Relaxed structures from a DFT study of Ga on C's site in Si2CN4 (Aea2)

They can include metastable forms and reference structures, such as a clean host or a free molecule. Learned potentials proposed many of the starting structures, and made any amorphous part.

A periodic cell (C11GaN48Si24, charge +3), relaxed in HSE06:
84
Lattice="10.9346 0 0 5.4673 -6.963 -7.2743 5.4673 6.963 -7.2743" pbc="T T T"
C 16.386 0.066 -14.244
N 19.364 -1.089 -12.061
C 19.209 0.097 -11.956
N 13.919 -1.149 -11.778
C 13.657 0.025 -11.815
N 13.375 1.19 -11.841
N 19.065 1.282 -11.814
Si 13.101 -4.167 -9.678
Si 7.709 -4.015 -9.743
Si 15.875 -2.89 -9.678
Si 10.407 -2.727 -9.68
Si 16.941 2.737 -9.72
Si 11.366 2.89 -9.686
Si 14.139 4.122 -9.69
Si 8.666 4.243 -9.668
N 10.785 -1.101 -9.461
C 16.47 -0.085 -9.468
N 16.699 1.095 -9.46
N 16.253 -1.263 -9.425
C 10.844 0.098 -9.448
N 10.894 1.298 -9.386
N 17.123 -3.868 -8.962
N 15.646 3.627 -8.975
N 11.607 -3.73 -8.932
N 14.374 -3.279 -8.934
N 8.886 -3.095 -8.924
N 7.484 3.223 -8.937
N 12.896 3.194 -8.945
N 10.194 3.956 -8.94
Ga 6.753 6.243 -7.573
N 5.971 -6.03 -7.387
Si 6.058 -4.283 -7.285
Si 11.443 -4.084 -7.254
Si 14.233 -2.889 -7.269
Si 13.021 2.733 -7.297
Si 7.738 2.84 -7.286
Si 15.693 3.93 -7.336
Si 8.709 -2.763 -7.241
Si 10.392 4.235 -7.247
C 13.667 -0.068 -7.081
N 13.359 1.094 -7.079
N 11.045 -5.706 -6.988
N 13.985 -1.225 -7.041
N 8.358 -1.123 -6.978
C 8.139 0.048 -6.983
N 7.905 1.231 -6.925
N 10.769 5.839 -6.9
N 5.921 4.921 -6.591
N 7.511 -3.76 -6.5
N 12.956 -3.744 -6.503
N 15.709 -3.382 -6.505
N 10.233 -3.11 -6.502
N 11.545 3.168 -6.533
N 6.22 3.393 -6.486
N 14.268 3.676 -6.523
N 8.858 3.88 -6.512
Si 4.921 -2.79 -4.879
Si 11.46 2.847 -4.854
Si 14.192 4.222 -4.879
Si 7.618 -4.113 -4.826
Si 13.141 -4.078 -4.83
Si 10.373 -2.809 -4.822
N 5.329 -1.142 -4.778
C 5.447 0.048 -4.819
N 5.552 1.249 -4.843
Si 5.968 2.864 -4.777
Si 8.718 4.165 -4.807
C 10.951 0.014 -4.563
N 10.691 -1.157 -4.503
N 11.236 1.181 -4.546
N 11.609 -3.763 -4.089
N 6.115 -3.723 -4.076
N 8.858 -3.176 -4.087
N 3.372 -3.005 -4.081
N 7.485 3.211 -4.071
N 12.943 3.322 -4.112
N 10.209 3.719 -4.079
N 4.737 3.816 -4.072
N 2.789 1.267 -2.433
C 8.201 -0.029 -2.159
C 2.744 0.119 -2.219
N 7.896 1.128 -2.219
N 8.519 -1.19 -2.055
N 2.56 -1.072 -1.82

A periodic cell (C11GaN48Si24, charge +1), relaxed in HSE06 with forces of up to 0.16 eV/Å left:
84
Lattice="10.9346 0 0 5.4673 -6.963 -7.2743 5.4673 6.963 -7.2743" pbc="T T T"
C 16.389 0.072 -14.278
N 19.392 -1.102 -12.074
C 19.219 0.083 -11.976
N 13.808 -1.139 -11.894
C 13.672 0.054 -11.825
N 19.046 1.264 -11.836
N 13.535 1.241 -11.736
Si 13.116 -4.15 -9.68
Si 7.68 -4.048 -9.736
Si 15.887 -2.872 -9.675
Si 10.4 -2.755 -9.691
Si 16.933 2.755 -9.724
Si 11.374 2.877 -9.696
Si 14.13 4.15 -9.703
Si 8.665 4.254 -9.675
N 10.758 -1.114 -9.499
C 16.442 -0.053 -9.453
C 10.838 0.082 -9.466
N 16.25 -1.232 -9.443
N 16.642 1.133 -9.409
N 10.905 1.281 -9.381
N 17.115 -3.838 -8.957
N 7.492 3.21 -8.953
N 12.902 3.19 -8.953
N 15.644 3.666 -8.99
N 11.614 -3.723 -8.934
N 14.371 -3.241 -8.945
N 8.889 -3.13 -8.935
N 10.197 3.933 -8.949
Ga 6.68 6.363 -7.374
Si 6.053 -4.38 -7.282
Si 11.445 -4.071 -7.254
Si 14.25 -2.883 -7.272
Si 8.698 -2.792 -7.252
Si 13.019 2.731 -7.3
Si 7.743 2.832 -7.302
Si 15.698 3.932 -7.346
Si 10.393 4.234 -7.259
N 5.941 -6.021 -7.124
C 13.67 -0.064 -7.082
N 13.347 1.095 -7.087
N 11.048 -5.702 -7.013
N 14.004 -1.214 -7.033
N 8.335 -1.14 -7.036
C 8.149 0.034 -7.021
N 7.947 1.224 -6.95
N 10.778 5.842 -6.946
N 5.921 4.874 -6.571
N 7.514 -3.767 -6.499
N 12.962 -3.739 -6.51
N 15.717 -3.37 -6.513
N 10.231 -3.096 -6.512
N 11.552 3.184 -6.533
N 6.222 3.35 -6.493
N 14.274 3.663 -6.531
N 8.865 3.862 -6.525
Si 4.929 -2.823 -4.89
Si 14.192 4.2 -4.88
Si 7.646 -4.116 -4.831
Si 13.131 -4.086 -4.837
Si 10.384 -2.769 -4.83
N 5.347 -1.169 -4.76
C 5.467 0.02 -4.79
N 5.58 1.221 -4.802
Si 5.984 2.843 -4.78
Si 11.44 2.854 -4.846
Si 8.717 4.189 -4.825
C 10.967 0.03 -4.572
N 11.169 1.212 -4.568
N 10.784 -1.156 -4.516
N 11.594 -3.779 -4.098
N 6.125 -3.75 -4.082
N 8.852 -3.108 -4.101
N 3.375 -3.029 -4.088
N 7.499 3.208 -4.08
N 12.943 3.308 -4.113
N 4.741 3.787 -4.081
N 10.216 3.79 -4.089
N 2.732 1.239 -2.417
C 2.71 0.084 -2.202
N 7.91 1.149 -2.213
C 8.186 -0.013 -2.137
N 8.457 -1.183 -2.016
N 2.588 -1.105 -1.824

A periodic cell (C11GaN48Si24, charge +2, net moment 1 μB), relaxed in DD-RSH-CAM:
84
Lattice="10.9346 0 0 5.4673 -6.963 -7.2743 5.4673 6.963 -7.2743" pbc="T T T"
C 16.4 0.045 -14.322
N 13.683 -1.02 -12.496
N 19.378 -1.104 -12.061
C 13.642 0.133 -12.03
C 19.184 0.072 -11.969
N 18.997 1.247 -11.849
N 13.528 1.26 -11.748
Si 7.651 -4.086 -9.725
Si 13.125 -4.105 -9.683
Si 10.379 -2.781 -9.681
Si 15.867 -2.828 -9.667
Si 16.909 2.779 -9.728
Si 11.389 2.855 -9.684
Si 14.127 4.185 -9.679
Si 8.661 4.224 -9.635
N 10.698 -1.133 -9.508
C 16.424 -0.028 -9.468
C 10.846 0.05 -9.491
N 16.604 1.151 -9.471
N 16.242 -1.203 -9.424
N 10.99 1.235 -9.44
N 15.625 3.67 -8.973
N 17.081 -3.838 -8.929
N 11.621 -3.718 -8.929
N 8.881 -3.201 -8.919
N 14.371 -3.213 -8.921
N 7.463 3.198 -8.941
N 12.902 3.213 -8.936
N 10.188 3.863 -8.942
Si 11.462 -4.095 -7.254
Si 14.237 -2.86 -7.251
Si 8.735 -2.808 -7.253
Si 13.025 2.737 -7.285
Si 7.719 2.777 -7.309
Si 15.698 3.91 -7.333
Si 10.398 4.205 -7.275
Si 6.078 -4.29 -7.248
C 13.67 -0.053 -7.071
C 8.147 -0.008 -7.051
N 13.341 1.097 -7.091
N 6.327 -5.997 -7.013
N 11.096 -5.74 -7.045
N 8.368 -1.169 -7.05
N 14.01 -1.195 -7.014
N 7.91 1.166 -7.005
N 10.738 5.829 -7.007
Ga 7.106 6.208 -6.995
N 5.936 4.829 -6.612
N 7.526 -3.747 -6.468
N 12.963 -3.733 -6.493
N 15.712 -3.374 -6.489
N 10.239 -3.143 -6.495
N 11.564 3.205 -6.515
N 6.216 3.311 -6.477
N 14.277 3.659 -6.509
N 8.869 3.791 -6.546
Si 4.916 -2.798 -4.859
Si 8.695 4.223 -4.892
Si 14.167 4.195 -4.861
Si 13.129 -4.086 -4.82
Si 7.65 -4.029 -4.794
Si 10.399 -2.737 -4.831
C 5.496 0.03 -4.751
Si 5.977 2.857 -4.766
Si 11.405 2.887 -4.838
N 5.315 -1.146 -4.75
N 5.682 1.215 -4.735
N 10.773 -1.106 -4.598
C 10.913 0.078 -4.602
N 11.059 1.262 -4.55
N 6.132 -3.717 -4.064
N 11.604 -3.731 -4.087
N 8.872 -3.086 -4.077
N 3.38 -3.043 -4.053
N 7.471 3.341 -4.064
N 12.908 3.308 -4.086
N 4.711 3.762 -4.068
N 10.183 3.886 -4.099
N 2.614 1.182 -2.398
N 7.959 1.192 -2.298
C 8.192 0.028 -2.197
N 8.433 -1.139 -2.055
C 2.671 0.053 -2.11
N 2.663 -1.117 -1.67

A periodic cell (C11GaN48Si24, charge +1, net moment 2 μB), relaxed in DD-RSH-CAM:
84
Lattice="10.9346 0 0 5.4673 -6.963 -7.2743 5.4673 6.963 -7.2743" pbc="T T T"
C 16.37 0.023 -14.319
Ga 10.319 -0.265 -13.571
N 19.84 -0.942 -12.342
C 19.245 0.121 -12.038
N 13.814 -1.178 -11.872
C 13.654 0.005 -11.885
N 13.466 1.184 -11.858
N 18.825 1.189 -11.855
Si 13.142 -4.174 -9.668
Si 7.68 -4.096 -9.689
Si 10.422 -2.808 -9.68
Si 15.862 -2.842 -9.673
Si 11.421 2.846 -9.687
Si 16.94 2.768 -9.717
Si 14.188 4.12 -9.672
Si 8.69 4.178 -9.667
N 16.716 1.107 -9.595
N 10.739 -1.158 -9.509
C 10.909 0.024 -9.495
C 16.448 -0.049 -9.528
N 11.064 1.204 -9.47
N 16.201 -1.21 -9.435
N 11.639 -3.759 -8.919
N 17.104 -3.771 -8.91
N 8.916 -3.182 -8.924
N 14.368 -3.233 -8.912
N 7.479 3.199 -8.925
N 12.919 3.227 -8.931
N 15.646 3.564 -8.945
N 10.2 3.797 -8.922
Si 11.445 -4.131 -7.251
Si 8.724 -2.82 -7.255
Si 14.174 -2.792 -7.267
Si 7.708 2.767 -7.268
Si 13.092 2.811 -7.278
Si 15.915 3.865 -7.298
Si 10.372 4.172 -7.254
Si 5.964 -4.071 -7.224
N 5.71 5.398 -7.187
N 13.745 -1.18 -7.076
C 8.268 -0.018 -7.085
C 13.584 -0.002 -7.1
N 8.209 1.169 -7.124
N 13.411 1.175 -7.086
N 11.104 -5.765 -7.015
N 8.335 -1.205 -7.01
N 10.717 5.81 -7.019
N 5.312 -5.576 -6.76
N 7.497 -3.776 -6.503
N 12.966 -3.768 -6.5
N 10.23 -3.171 -6.494
N 15.686 -3.082 -6.493
N 6.172 2.94 -6.483
N 11.622 3.245 -6.502
N 14.382 3.683 -6.517
N 8.873 3.777 -6.494
Si 14.274 4.148 -4.888
Si 7.647 -4.139 -4.828
Si 13.082 -4.043 -4.831
Si 4.911 -2.791 -4.81
Si 10.364 -2.747 -4.833
Si 6.022 2.745 -4.788
Si 11.479 2.879 -4.835
Si 8.717 4.147 -4.824
N 10.693 -1.099 -4.627
C 10.98 0.06 -4.625
N 11.275 1.218 -4.585
N 5.234 -1.174 -4.512
C 5.44 -0.006 -4.484
N 5.641 1.164 -4.395
N 6.134 -3.757 -4.082
N 11.6 -3.702 -4.081
N 3.409 -3.205 -4.062
N 8.864 -3.158 -4.081
N 7.515 3.177 -4.06
N 12.966 3.406 -4.067
N 4.806 3.784 -4.094
N 10.225 3.77 -4.071
C 2.715 0.037 -2.28
N 2.571 1.222 -2.309
N 2.865 -1.145 -2.227
C 8.261 -0.024 -2.151
N 7.998 1.137 -2.178
N 8.543 -1.185 -2.049

A periodic cell (C11GaN48Si24, net moment 1 μB), relaxed in DD-RSH-CAM with forces of up to 0.46 eV/Å left:
84
Lattice="10.9346 0 0 5.4673 -6.963 -7.2743 5.4673 6.963 -7.2743" pbc="T T T"
Ga 11.088 0.027 -14.252
C 16.407 0.013 -14.342
N 19.387 -1.178 -12.017
C 19.161 -0.007 -11.957
N 13.467 1.2 -11.968
N 13.819 -1.158 -11.899
C 13.66 0.024 -11.939
N 18.946 1.159 -11.875
Si 13.167 -4.163 -9.674
Si 7.661 -4.114 -9.666
Si 10.436 -2.816 -9.7
Si 15.857 -2.806 -9.691
Si 11.438 2.842 -9.711
Si 16.972 2.766 -9.717
Si 14.209 4.112 -9.689
Si 8.714 4.16 -9.685
N 10.772 -1.169 -9.51
N 16.087 -1.154 -9.508
C 10.938 0.012 -9.528
C 16.427 -0.018 -9.519
N 16.771 1.119 -9.491
N 11.105 1.192 -9.517
N 11.661 -3.764 -8.933
N 17.124 -3.651 -8.914
N 8.94 -3.215 -8.941
N 14.38 -3.217 -8.914
N 7.499 3.21 -8.92
N 12.929 3.241 -8.939
N 15.656 3.556 -8.948
N 10.216 3.775 -8.926
Si 11.504 -4.141 -7.263
Si 8.787 -2.81 -7.276
Si 14.19 -2.753 -7.264
Si 7.705 2.778 -7.264
Si 13.089 2.826 -7.28
Si 15.895 3.834 -7.282
Si 10.381 4.167 -7.261
N 5.792 5.299 -7.281
Si 5.951 -3.923 -7.22
N 8.522 -1.164 -7.088
N 13.616 -1.174 -7.14
C 8.353 0.01 -7.11
C 13.51 0.007 -7.132
N 8.209 1.189 -7.093
N 13.376 1.188 -7.09
N 11.158 -5.78 -7.047
N 10.719 5.805 -7.045
N 5.223 -5.333 -6.763
N 13.013 -3.773 -6.508
N 7.511 -3.655 -6.509
N 10.272 -3.212 -6.502
N 15.733 -2.823 -6.512
N 6.171 2.926 -6.474
N 11.615 3.236 -6.496
N 14.372 3.683 -6.509
N 8.874 3.794 -6.502
Si 7.655 -4.102 -4.865
Si 14.215 4.121 -4.853
Si 13.161 -4.157 -4.847
Si 10.419 -2.82 -4.838
Si 4.919 -2.739 -4.809
Si 6.024 2.757 -4.778
Si 11.464 2.827 -4.834
Si 8.728 4.16 -4.832
N 10.769 -1.177 -4.613
C 10.949 0.002 -4.64
N 11.129 1.181 -4.622
C 5.459 0.01 -4.385
N 5.668 1.179 -4.353
N 5.246 -1.155 -4.338
N 11.649 -3.775 -4.094
N 6.16 -3.72 -4.096
N 3.426 -3.2 -4.074
N 8.903 -3.191 -4.088
N 7.525 3.2 -4.064
N 12.973 3.209 -4.073
N 4.795 3.771 -4.101
N 10.232 3.77 -4.082
N 2.902 -1.154 -2.214
C 2.684 0.016 -2.203
C 8.284 -0.02 -2.187
N 8.039 1.145 -2.207
N 8.555 -1.185 -2.114
N 2.441 1.185 -2.132

A periodic cell (C11GaN48Si24, charge -1), relaxed in DD-RSH-CAM:
84
Lattice="10.9346 0 0 5.4673 -6.963 -7.2743 5.4673 6.963 -7.2743" pbc="T T T"
C 16.408 0.002 -14.366
Ga 10.946 -0.006 -14.255
N 19.412 -1.186 -11.952
N 13.954 -1.137 -11.866
C 13.688 0.023 -11.924
C 19.136 -0.025 -11.929
N 18.855 1.132 -11.871
N 13.425 1.187 -11.947
Si 7.667 -4.129 -9.679
Si 13.178 -4.134 -9.689
Si 10.432 -2.838 -9.713
Si 15.886 -2.81 -9.702
Si 11.454 2.837 -9.713
Si 16.938 2.807 -9.705
Si 8.709 4.132 -9.692
Si 14.223 4.129 -9.677
N 10.735 -1.176 -9.532
N 16.209 -1.172 -9.518
C 10.943 -0.001 -9.549
C 16.412 -0.002 -9.54
N 11.152 1.175 -9.53
N 16.614 1.168 -9.527
N 11.672 -3.75 -8.93
N 17.132 -3.677 -8.924
N 8.942 -3.235 -8.936
N 14.391 -3.183 -8.929
N 7.497 3.181 -8.93
N 12.944 3.235 -8.938
N 15.69 3.67 -8.925
N 10.214 3.751 -8.93
Si 11.507 -4.145 -7.267
Si 8.761 -2.836 -7.275
Si 14.194 -2.751 -7.268
Si 7.694 2.747 -7.269
Si 13.125 2.835 -7.277
Si 10.379 4.146 -7.267
Si 5.92 -3.978 -7.225
N 13.578 -1.18 -7.156
N 8.321 1.179 -7.166
Si 15.969 3.967 -7.225
N 11.169 -5.792 -7.071
N 8.457 -1.194 -7.071
C 8.375 -0.009 -7.136
C 13.512 0.007 -7.135
N 13.415 1.191 -7.08
N 10.713 5.795 -7.076
N 5.146 -5.332 -6.801
N 5.813 5.319 -6.801
N 13.012 -3.776 -6.508
N 7.5 -3.698 -6.514
N 10.26 -3.227 -6.508
N 15.737 -2.801 -6.523
N 6.151 2.789 -6.522
N 11.629 3.233 -6.508
N 14.39 3.691 -6.513
N 8.874 3.773 -6.509
Si 7.644 -4.116 -4.865
Si 14.248 4.113 -4.865
Si 13.146 -4.172 -4.846
Si 10.405 -2.823 -4.844
Si 4.911 -2.744 -4.82
Si 6.045 2.737 -4.819
Si 11.482 2.829 -4.844
Si 8.74 4.169 -4.847
C 10.944 0.003 -4.661
N 10.718 -1.168 -4.642
N 11.17 1.174 -4.64
C 5.477 -0.002 -4.372
N 5.169 -1.149 -4.334
N 5.784 1.145 -4.324
N 6.159 -3.705 -4.093
N 11.645 -3.747 -4.091
N 3.429 -3.237 -4.079
N 8.902 -3.208 -4.082
N 7.526 3.23 -4.077
N 12.986 3.211 -4.083
N 4.798 3.701 -4.093
N 10.242 3.752 -4.09
N 2.882 -1.184 -2.224
N 8.482 -1.168 -2.169
C 2.687 -0.009 -2.223
C 8.267 0.007 -2.217
N 2.478 1.167 -2.178
N 8.067 1.181 -2.219

A periodic cell (C11GaN48Si24, charge -2, net moment 1 μB), relaxed in DD-RSH-CAM with forces of up to 0.12 eV/Å left:
84
Lattice="10.9346 0 0 5.4673 -6.963 -7.2743 5.4673 6.963 -7.2743" pbc="T T T"
C 16.396 0.037 -14.359
Ga 10.719 0.009 -13.258
N 13.86 -1.129 -11.912
C 13.721 0.057 -11.912
N 13.597 1.241 -11.863
N 18.791 1.189 -11.826
C 19.03 0.012 -11.747
N 19.224 -1.153 -11.615
Si 7.729 -4.033 -9.78
Si 13.19 -4.138 -9.695
Si 10.456 -2.808 -9.721
Si 15.928 -2.773 -9.692
Si 11.447 2.832 -9.735
Si 16.942 2.896 -9.679
Si 14.184 4.145 -9.66
Si 8.745 4.218 -9.72
C 10.916 0.025 -9.559
N 10.982 1.218 -9.559
N 10.845 -1.164 -9.494
N 16.151 -1.094 -9.478
C 16.389 0.072 -9.489
N 16.611 1.246 -9.459
N 17.19 -3.655 -8.964
N 12.958 3.138 -8.958
N 10.25 3.818 -8.958
N 11.693 -3.733 -8.929
N 8.97 -3.165 -8.936
N 14.424 -3.211 -8.943
N 7.521 3.273 -8.945
N 15.7 3.805 -8.902
N 5.748 -5.842 -7.286
Si 6.049 -4.254 -7.312
Si 11.493 -4.113 -7.266
Si 14.262 -2.883 -7.264
Si 8.769 -2.788 -7.28
N 12.966 0.918 -7.299
Si 13.034 2.615 -7.304
Si 7.704 2.854 -7.288
Si 10.414 4.177 -7.285
C 13.444 -0.164 -7.167
Si 15.727 3.939 -7.17
N 11.072 -5.744 -7.073
N 8.453 -1.132 -7.075
C 8.301 0.047 -7.124
N 8.161 1.231 -7.137
N 10.78 5.817 -7.056
N 13.894 -1.255 -7.008
N 13.003 -3.801 -6.503
N 7.552 -3.702 -6.513
N 15.764 -3.2 -6.534
N 10.285 -3.14 -6.505
N 6.208 3.129 -6.523
N 11.604 3.207 -6.536
N 14.356 3.173 -6.469
N 8.905 3.829 -6.523
N 15.384 5.31 -6.287
Si 14.402 4.317 -5.068
Si 7.708 -4.095 -4.864
Si 4.961 -2.818 -4.886
Si 13.135 -4.135 -4.82
Si 10.415 -2.73 -4.835
Si 6.055 2.808 -4.837
Si 11.547 2.92 -4.836
Si 8.767 4.193 -4.847
N 5.275 -1.173 -4.629
N 10.73 -1.082 -4.635
C 5.533 -0.01 -4.634
C 10.954 0.095 -4.63
N 5.803 1.149 -4.592
N 11.169 1.263 -4.593
N 6.198 -3.727 -4.107
N 11.645 -3.66 -4.067
N 3.46 -3.197 -4.099
N 8.92 -3.143 -4.07
N 7.567 3.215 -4.09
N 13.037 3.332 -4.147
N 4.825 3.717 -4.072
N 10.278 3.847 -4.1
C 2.777 0.083 -2.305
N 2.639 1.26 -2.343
N 8.302 -1.191 -2.168
N 2.94 -1.107 -2.249
C 8.179 -0.006 -2.199
N 8.022 1.175 -2.207

A periodic cell (C11GaN48Si24, charge -3), relaxed in DD-RSH-CAM with forces of up to 0.13 eV/Å left:
84
Lattice="10.9346 0 0 5.4673 -6.963 -7.2743 5.4673 6.963 -7.2743" pbc="T T T"
C 16.398 -0.049 -14.336
N 13.918 -1.21 -11.885
N 19.261 -1.213 -11.855
C 19.12 -0.031 -11.906
N 18.953 1.152 -11.893
C 13.7 -0.034 -11.772
N 13.512 1.129 -11.624
Si 14.13 4.02 -9.774
Si 13.111 -4.221 -9.708
Si 10.4 -2.854 -9.728
Si 15.841 -2.878 -9.686
Si 11.386 2.801 -9.722
Si 16.875 2.793 -9.681
Si 7.69 -4.228 -9.641
N 10.898 -1.233 -9.607
C 10.952 -0.041 -9.564
Si 8.641 4.277 -9.646
N 16.109 -1.213 -9.496
C 16.355 -0.044 -9.502
N 11.019 1.147 -9.481
N 16.601 1.119 -9.47
N 8.897 -3.134 -8.951
N 15.61 3.682 -8.953
N 11.611 -3.823 -8.942
N 17.087 -3.747 -8.906
N 14.33 -3.269 -8.939
N 7.44 3.19 -8.943
N 12.885 3.156 -8.939
N 10.168 3.732 -8.93
Si 11.445 -4.189 -7.268
Si 14.152 -2.857 -7.276
Si 8.825 -2.616 -7.303
N 8.967 -0.917 -7.311
Si 13.091 2.797 -7.276
Si 7.595 2.85 -7.277
Si 10.359 4.104 -7.275
Si 15.836 4.243 -7.278
Si 6.15 -3.881 -7.187
C 8.453 0.149 -7.175
N 13.704 -1.226 -7.133
C 13.568 -0.042 -7.118
N 13.421 1.139 -7.075
N 11.1 -5.831 -7.03
N 7.967 1.222 -7.011
N 10.78 5.733 -7.031
N 16.165 5.795 -7.004
N 12.949 -3.82 -6.505
N 10.245 -3.231 -6.523
N 15.645 -3.138 -6.512
N 6.093 3.139 -6.53
N 11.576 3.14 -6.503
N 14.306 3.723 -6.515
N 8.851 3.768 -6.506
N 6.547 -5.311 -6.415
N 7.482 -3.085 -6.436
Si 7.444 -4.334 -5.101
Si 5.959 2.791 -4.874
Si 14.156 4.104 -4.853
Si 13.107 -4.166 -4.816
Si 10.308 -2.923 -4.829
Si 4.856 -2.817 -4.821
Si 11.453 2.743 -4.826
Si 8.71 4.113 -4.832
N 10.664 -1.255 -4.6
N 5.189 -1.172 -4.613
C 10.889 -0.086 -4.633
C 5.42 -0.009 -4.611
N 11.099 1.092 -4.639
N 5.674 1.156 -4.581
N 6.08 -3.771 -4.093
N 11.58 -3.834 -4.09
N 8.821 -3.356 -4.138
N 3.346 -3.167 -4.062
N 7.463 3.179 -4.089
N 12.933 3.166 -4.064
N 4.728 3.71 -4.102
N 10.202 3.671 -4.073
N 8.287 -1.266 -2.329
C 8.15 -0.088 -2.294
N 8.005 1.104 -2.234
N 2.64 1.164 -2.19
N 2.924 -1.112 -2.086
C 2.376 -0.001 -1.67
Ga 1.035 0.018 -0.093

A periodic cell (C11GaN48Si24, charge +3), relaxed in DD-RSH-CAM with forces of up to 0.14 eV/Å left:
84
Lattice="10.9346 0 0 5.4673 -6.963 -7.2743 5.4673 6.963 -7.2743" pbc="T T T"
C 16.387 0.059 -14.295
N 19.382 -1.097 -12.059
C 19.199 0.079 -11.969
N 13.293 1.182 -12.008
N 13.846 -1.137 -11.913
C 13.593 0.027 -11.929
N 19.035 1.256 -11.853
Si 13.107 -4.164 -9.669
Si 7.694 -4.004 -9.734
Si 15.844 -2.855 -9.69
Si 10.41 -2.743 -9.678
Si 16.914 2.743 -9.72
Si 11.38 2.872 -9.682
Si 14.132 4.142 -9.688
Si 8.672 4.186 -9.658
N 10.752 -1.112 -9.482
C 16.45 -0.069 -9.473
C 10.857 0.075 -9.482
N 16.665 1.105 -9.46
N 16.243 -1.242 -9.438
N 10.953 1.264 -9.442
N 15.632 3.636 -8.962
N 17.104 -3.836 -8.944
N 11.615 -3.723 -8.922
N 14.369 -3.263 -8.921
N 8.893 -3.123 -8.914
N 7.453 3.234 -8.917
N 12.891 3.214 -8.933
N 10.182 3.89 -8.926
Ga 6.98 6.068 -7.477
Si 6.068 -4.098 -7.263
Si 14.199 -2.847 -7.269
Si 13.012 2.741 -7.286
Si 7.728 2.816 -7.283
Si 15.684 3.893 -7.325
N 6.342 -5.965 -7.203
Si 11.453 -4.094 -7.249
Si 8.759 -2.747 -7.244
Si 10.388 4.225 -7.246
C 13.659 -0.044 -7.091
N 13.36 1.111 -7.099
N 11.084 -5.728 -7.026
N 13.974 -1.194 -7.046
N 8.392 -1.117 -7.009
C 8.164 0.043 -7.007
N 7.919 1.216 -6.954
N 10.716 5.844 -6.977
N 5.927 4.87 -6.591
N 7.515 -3.693 -6.489
N 12.956 -3.732 -6.494
N 15.692 -3.333 -6.487
N 10.237 -3.141 -6.488
N 11.545 3.188 -6.51
N 6.209 3.358 -6.472
N 14.266 3.668 -6.505
N 8.833 3.881 -6.522
Si 14.176 4.211 -4.862
Si 7.625 -4.094 -4.812
Si 13.123 -4.099 -4.829
Si 4.909 -2.778 -4.84
Si 10.385 -2.787 -4.813
C 5.434 0.048 -4.786
N 5.584 1.234 -4.816
Si 11.435 2.827 -4.836
Si 5.963 2.854 -4.757
Si 8.706 4.164 -4.81
N 5.273 -1.13 -4.739
C 10.953 0.015 -4.582
N 11.206 1.182 -4.553
N 10.72 -1.154 -4.542
N 11.607 -3.764 -4.078
N 6.124 -3.7 -4.065
N 8.867 -3.193 -4.072
N 3.373 -3.053 -4.06
N 7.473 3.227 -4.058
N 12.925 3.319 -4.09
N 4.721 3.788 -4.06
N 10.195 3.75 -4.08
N 2.708 1.252 -2.387
C 8.192 -0.018 -2.176
C 2.725 0.114 -2.188
N 7.911 1.137 -2.227
N 8.494 -1.176 -2.075
N 2.613 -1.085 -1.784

A periodic cell (C11GaN48Si24, charge +3, net moment 2 μB), relaxed in DD-RSH-CAM with forces of up to 0.25 eV/Å left:
84
Lattice="10.9346 0 0 5.4673 -6.963 -7.2743 5.4673 6.963 -7.2743" pbc="T T T"
C 16.391 0.051 -14.335
N 13.727 -1.023 -12.464
N 19.374 -1.113 -12.012
C 13.628 0.144 -12.042
C 19.171 0.063 -11.954
N 18.984 1.24 -11.866
N 13.478 1.273 -11.812
Si 7.647 -4.077 -9.736
Si 13.124 -4.106 -9.677
Si 10.379 -2.791 -9.685
Si 15.847 -2.811 -9.683
Si 11.396 2.836 -9.693
Si 16.885 2.78 -9.725
Si 14.118 4.197 -9.678
Si 8.665 4.17 -9.649
N 16.251 -1.2 -9.451
N 10.676 -1.147 -9.486
C 10.85 0.032 -9.499
C 16.419 -0.022 -9.46
N 11.023 1.213 -9.48
N 16.585 1.158 -9.424
N 15.62 3.697 -8.972
N 17.073 -3.825 -8.937
N 11.617 -3.727 -8.929
N 8.878 -3.222 -8.919
N 14.36 -3.185 -8.922
N 7.448 3.19 -8.934
N 12.895 3.219 -8.938
N 10.18 3.826 -8.943
Si 6.049 -4.137 -7.257
Si 11.46 -4.097 -7.255
Si 8.744 -2.801 -7.262
Si 14.2 -2.824 -7.256
Si 7.704 2.745 -7.309
Si 13.019 2.759 -7.285
Si 15.697 3.915 -7.33
Si 10.392 4.212 -7.291
N 6.372 -6.018 -7.123
N 8.344 -1.174 -7.067
C 13.656 -0.025 -7.057
N 13.343 1.128 -7.065
N 10.675 5.843 -7.053
N 11.121 -5.743 -7.027
N 13.982 -1.171 -7.009
C 8.196 -0.004 -7.039
N 8.042 1.182 -6.958
Ga 7.451 5.813 -7.04
N 8.792 3.896 -6.585
N 5.976 4.785 -6.599
N 7.512 -3.731 -6.477
N 12.953 -3.719 -6.495
N 15.683 -3.336 -6.481
N 10.23 -3.154 -6.498
N 6.192 3.246 -6.476
N 11.54 3.21 -6.518
N 14.267 3.692 -6.513
Si 8.693 4.218 -4.867
Si 14.164 4.193 -4.857
Si 13.107 -4.101 -4.83
Si 7.644 -3.999 -4.793
Si 4.891 -2.788 -4.836
Si 10.395 -2.745 -4.833
Si 5.974 2.838 -4.754
Si 11.399 2.868 -4.844
N 5.259 -1.145 -4.706
C 5.488 0.021 -4.712
N 5.722 1.193 -4.694
N 10.784 -1.119 -4.606
C 10.911 0.066 -4.608
N 11.046 1.251 -4.553
N 6.122 -3.713 -4.074
N 11.589 -3.748 -4.086
N 3.359 -3.066 -4.056
N 8.865 -3.08 -4.077
N 7.47 3.339 -4.062
N 12.904 3.285 -4.095
N 4.706 3.746 -4.068
N 10.179 3.866 -4.106
N 2.547 1.163 -2.347
N 8 1.21 -2.267
C 8.192 0.038 -2.192
N 8.394 -1.136 -2.071
C 2.651 0.037 -2.081
N 2.693 -1.146 -1.654
